DFT results

Crystal	Symmetry	Case	Theory	Remark	Result	expt.
ordered TiSi<sub>0.5</sub>Ge<sub>0.5</sub>	P-6m2	(11-20)-oriented surface, 7.0 Å film	DFT (LDA)	-	density of states N(E) averaged over approximately E<sub>F</sub> ± 0.2 eV 1.109 states/eV per atom	-
ordered Mg<sub>0.25</sub>Zn<sub>0.75</sub>O	Amm2	(010)-oriented surface, 11.9 Å film	HSE06@PBE	doubtful: the k-points may have missed a band edge, or a crossing of bands	calculated E<sub>g</sub> (direct) 0.230 eV	Mg0.25Zn0.75O (alloy, P63mc): band gap 3.83 eV (film, optical absorption)
TiSi	Cmmm	-	DFT-PBE	doubtful: it includes the strain energy of another functional's geometry	ΔE<sub>f</sub> -0.50 eV atom⁻¹	TiSi (Pnma): formation enthalpy -39.2 kcal/mol (298 K)
α-GeSe	-	atomically thin sheet, 2 layers	vdW-DF-cx	-	calculated E<sub>g</sub> 0.97 eV	GeSe (Pnma): band gap 1.26 eV (nanostructure, 4 layers, diffuse reflectance)